r2SCAN run on rhombohedral Ga5Al3As8 (No. 160), -1% uniaxial strain parallel to [11-20] finished: cell length c = 78.68 angstrom, D_calc = 4.710 g cm⁻³, mean nearest-neighbour distance = 2.447 angstrom, shortest center-to-vertex distance in the As coordination polyhedron = 2.444 angstrom, d_max from As to its first coordination shell = 2.459 angstrom, ⟨ε⊥⟩ = 0.226 %
mBEEF run on cubic calcium hydride (No. 225), (001) plane strained biaxially by +0.5% finished: cell volume per atom = 14.2 Å³ per atom [observed: unstrained CaH2 (Pnma): volume = 11.98 Å³/atom (diffraction)]
PET-MAD-S 1.6 (machine-learned potential) run on trigonal Sr5PbS6 (No. 162) finished: E_f = -2.11 eV/atom
SevenNet-0+D3(BJ) (machine-learned potential) run on hexagonal KTaO2 (No. 194) finished: bulk modulus K = 148 GPa
PBEsol run on Cd4ZnSeTe4 (R3m) finished: theoretical E_gap = 0.39 eV
PBEsol run on CsAcSe2 (P63/mmc) (remark: without LO-TO splitting) finished: highest optical phonon frequency at Γ = 164 cm-1
rSCAN run on FePbGe (P42/mcm) (remark: doubtful: it includes the strain energy of another functional's geometry) finished: energy relative to the ordered Ima2 structure = 4.428 meV/atom
PBEsol run on hexagonal barium nickelate (No. 186) finished: cell volume per atom = 13.0 Å³ per atom [observed: volume = 13.20 Å³/atom (diffraction)]
optB88-vdW run on Cs2LiRhF6 (Fm-3m) finished: cell volume per atom = 15.7 Å³ per atom
HISS run on orthorhombic Nb3W6Ta2Mo (No. 71), under 4.5 GPa finished: cell volume per atom = 16.1 Å³ per atom
rev-vdW-DF2 run on orthorhombic LiCuCl3 (No. 36) finished: total magnetic moment per atom = 0.20 μ_B/atom
LAK run on tetragonal Y4CSn2 (No. 139) finished: theoretical E_gap = 0.00 eV